Computed values

Q: What does r²SCAN give for Ca2 O8 P2 Pd1 (C2/m, no. 12)?
A: The cell volume per atom is 13 A^3/atom.

Q: What does the RPA on the bulk modulus (on r2SCAN's orbitals) give for Hf3Se (Cmcm)?
A: The RPA bulk modulus is 129 GPa.

Task: estimate the r²SCAN result for Nb1 Ni2 Ti1 (R3m, no. 160).
Answer: magnetic moment 0.1 μB/atom

Q: What does r²SCAN give for Au2 F3 Ta1 (R3̄m, no. 166)?
A: The density ρ is 8.48 g/cc, the ΔE vs. competing phases is 377 meV per atom, the cohesive energy is 4.63 eV atom⁻¹ and the Fermi-level density of states is 0.21 per eV per atom.

Task: estimate the r2SCAN+rVV10 result for Ba4Au2BiSb (P4/mmm).
Answer: K0 36 GPa

Task: estimate the r²SCAN result for Au1 Mg2 Pt1 (Fm3̄m, no. 225).
Answer: K0 112 GPa

Q: What does r²SCAN give for K1 O2 Sc1 (I4̄2d, no. 122)?
A: The density ρ is 2.73 g/cc, the ΔE vs. competing phases is 100 meV per atom and the cohesive energy is 5.56 eV atom⁻¹.
When K1 O2 Sc1 (α-NaFeO2 type, R-3m) is measured, the density is 3.46 g/cm³ (powder).

Q: What does r²SCAN give for Ti4Fe2AlC5 (P63/mmc)?
A: The K0 is 213 GPa.

Task: estimate the r²SCAN result for Ba2MoN2 (Pmmn).
Answer: magnetic moment 0.0 μB/atom

Task: estimate the r²SCAN result for Y2CuHfO6 (Pmc21).
Answer: enthalpy of formation -3.2 eV atom⁻¹

Q: What does r2SCAN+rVV10 give for Ga1 In1 Pt1 Se5 (P1̄, no. 2) (non-spin-polarized)?
A: The calculated band gap Eg is 0.5 eV.

Q: What does r2SCAN+U give for Ni3 O5 V1 (P6₃/mmc, no. 194) (remark: the magnetic order is undecided)?
A: The magnetic moment is 0.0 μB/atom.

Task: estimate the r²SCAN result for Mg1 Nb2 O4 (Pnnm, no. 58) (non-spin-polarized).
Answer: enthalpy of formation -2.8 eV atom⁻¹

Task: estimate the r²SCAN result for Mn6RuSn (P4/m).
Answer: G-modulus 49 GPa and Young's modulus 126 GPa

Task: estimate the r²SCAN result for TaFeAl2 (R3m).
Answer: density ρ 8.26 g/cc, ΔE vs. competing phases 88 meV per atom, cohesive energy 5.20 eV atom⁻¹ and Fermi-level density of states 0.44 per eV per atom

Q: What does r²SCAN give for B4 C1 Sc3 (R3̄m, no. 166)?
A: The cell volume per atom is 11 A^3/atom.

Q: What does r²SCAN give for Bi1 Cd1 Ge1 Hg1 Na1 Sr1 (P2₁/m, no. 11)?
A: The cell volume per atom is 27 A^3/atom.

Task: estimate the r2SCANh result for Ba1 Mg1 S2 (Fdd2, no. 43).
Answer: calculated band gap Eg 3.9 eV

Task: estimate the r²SCAN result for ordered K₀.₇₅Li₀.₂₅Ge (010) (Pnma, no. 62).
Answer: surface formation energy 0.3 J/m²

Task: estimate the r²SCAN result for O3 Sr1 Ti1 (C2/c, no. 15).
Answer: cell volume per atom 16 A^3/atom
As measured, O3 Sr1 Ti1 (Pm-3m) has a volume of 11.91 Å³/atom (diffraction).

Task: estimate the r²SCAN result for Ca1 Si2 Sr4 (Pnma, no. 62) (remark: the magnetic order is undecided).
Answer: site magnetic moment (max.) 0.12 μ_B, μ0M 0.03 T and absolute spin polarisation at the Fermi level 44 %

Task: estimate the r2SCAN+rVV10 result for Au1 Bi1 O5 S1 (P2₁/c, no. 14).
Answer: cell volume per atom 15 A^3/atom

Task: estimate the r²SCAN result for Ag4 Ba1 O3 (Cmcm, no. 63).
Answer: magnetic moment 0.0 μB/atom

Task: estimate the r2SCAN+DMFT at 600 K result for Ba3 Fe2 O5 Sc2 Si2 (I4/mmm, no. 139) (double counting: following, bands: r2scan, kelvin: 600).
Answer: magnetic-ion character at the poorer band edge in DMFT, set to 0 if gapless or if a wide band determines the gap 0.00 %

Q: What does r²SCAN give for Ni1 Si5 (101̄1) (P3̄m1, no. 164) (non-spin-polarized)?
A: The surface formation energy is 1.5 J/m².

Task: estimate the r²SCAN result for Hf1 N3 Ta1 (Ibca, no. 73).
Answer: cell volume per atom 12 A^3/atom

Q: What does PBEsol+DMFT at 600 K with a fixed double counting, paramagnetic give for Ni2 Pd3 (I4/mmm, no. 139)?
A: The gap in the paramagnetic DMFT spectral function is 0.0 eV, the DMFT mass enhancement 1/Z is 1.92, the DMFT-calculated electronic heat capacity coefficient per f.u. is 62.4 mJ/(mol K²), the largest single-axis instantaneous local moment from dynamical mean-field theory is 1.08 μ_B and the largest screened local moment along one axis from paramagnetic DMFT is 0.51 μ_B.

Task: estimate the r²SCAN result for Cu1 Ni1 O3 (Cmmm, no. 65).
Answer: cell volume per atom 9 A^3/atom

Q: What does r²SCAN give for Ba1 F5 Ru1 (P2₁/c, no. 14)?
A: The calculated band gap Eg is 0.6 eV.

Q: What does r2SCAN+rVV10 give for Al2 Co1 Se4 (P3̄m1, no. 164)?
A: The cohesive energy is 4.07 eV atom⁻¹.

Task: estimate the r²SCAN result for Pt4 Si1 (Cmmm, no. 65).
Answer: density ρ 17.46 g/cc, ΔE vs. competing phases 12 meV per atom, cohesive energy 5.95 eV atom⁻¹ and Fermi-level density of states 0.72 per eV per atom

Q: What does r2SCAN+U+rVV10 give for Cu2SiO4 (P42/nnm)?
A: The K0 is 118 GPa.